Calculated properties

According to PBEsol, rhombohedral Mg2MoInO6 in R3, rhombohedral (+2% isotropic strain within the (0001) plane) has a volume per atom of 11.3 Å^3/atom.

At the r2SCAN+D3(BJ) level, tetragonal NbIrGe in P-42m, tetragonal shows a volume per atom of 18.1 Å^3/atom. Measurements on NbIrGe (Pnma) find a volume of 15.52 Å³/atom (diffraction).

According to PBEsol, cubic WSi in P2_13, cubic has a volume per atom of 14.2 Å^3/atom.

According to PBEsol, rhombohedral NiCo2TiO6 in R3, rhombohedral has a volume per atom of 9.0 Å^3/atom.